## Sr4AgO6 (C2/c)
r2SCAN results
energy of formation: -2.21 eV per atom

## BaLuCuSe3 (Pnma)
r2SCAN results
net moment: 0.00 μB per atom

## monoclinic molybdenum(IV) telluride
r2SCAN+D4 results
density: 7.39 g/cm³
energy above competing phases: 15 meV/atom
states at Fermi level: 0.20 per eV per atom
measured: density 7.67 g/cm³ (β, monoclinic)

## Sr2BeTiO5 (Imma)
r2SCAN results
energy of formation: -3.21 eV per atom

## TaNiGa (F-43m)
r2SCAN results
bulk modulus: 183 GPa

## Pb2ScZr4N4 (P-3m1), without spin polarization
r2SCAN results
density: 8.13 g/cm³
cohesive energy: 6.17 eV/atom
states at Fermi level: 0.258 per eV per atom

## NaTi2TaN4 (P63/mmc)
r2SCAN results
density: 7.02 g/cm³
energy above competing phases: 40 meV/atom
cohesive energy: 6.18 eV/atom
states at Fermi level: 0.02 per eV per atom

## BaLa9Al2N8 (P4mm)
r2SCAN results
net moment: 0.00 μB per atom

## Fe4Pt3Ga (I4/mmm)
r2SCAN results
energy of formation: -0.33 eV per atom

## Gd8MnTa7O32 (C2)
r2SCAN results
density: 8.56 g/cm³
energy above competing phases: 23 meV/atom
cohesive energy: 7.17 eV/atom

## Gd8V7O24 (P-1)
HSE06 results
calculated band gap: 1.72 eV

## PdSnTe (Pbca)
r2SCAN results
density: 8.14 g/cm³
energy above competing phases: -56 meV/atom
cohesive energy: 3.64 eV/atom
states at Fermi level: 0.16 per eV per atom

## LaNiSi (I4_1md)
r2SCAN results
energy of formation: -0.73 eV per atom

## Pb3Ru3O10 (I-4m2)
r2SCAN results
largest atomic moment: 1.10 μB
magnetisation: 0.00 T
size of the spin polarisation at Fermi level: 0.00 %

## Cr18Si5O33(CH3)5(BO3) (P3), (0001) surface
r2SCAN+U+rVV10 results
surface energy: 0.05 J/m²

## Mo2Ru2N (P6_3/mmc)
r2SCAN results
volume: 12.6 Å³ per atom

## Hf2CuAl3 (P63/mmc)
r2SCAN results
root-mean-square Fermi velocity: 3.71 10⁵ m/s
plasma frequency along a: 2.91 eV
plasma frequency along b: 2.91 eV
plasma frequency along c: 4.21 eV

## KLiBaSrH6(210) (F-43m)
r2SCAN results
surface energy: 0.18 J/m²

## Al4Nb3O14 (P-1)
r2SCAN results
volume: 10.2 Å³ per atom

## Ba4Sr3Y5Al3SiO18N2 (Pm)
r2SCAN results
calculated band gap: 3.04 eV

## RhSbS (P2_13)
r2SCAN+rVV10 results
net moment: 0.00 μB per atom

## TlBO3 (Pnma)
HSE06 results
calculated band gap: 1.33 eV

## lanthanum cobaltate (LaCoO3) (P6_3/mmc), without spin polarization
r2SCAN results
volume: 11.1 Å³ per atom
measured: LaCoO3 (Pm-3m): volume 11.15 Å³/atom (diffraction)

## Cs3Ba2TaO6 (C2/m)
HSE06 results
calculated band gap: 3.76 eV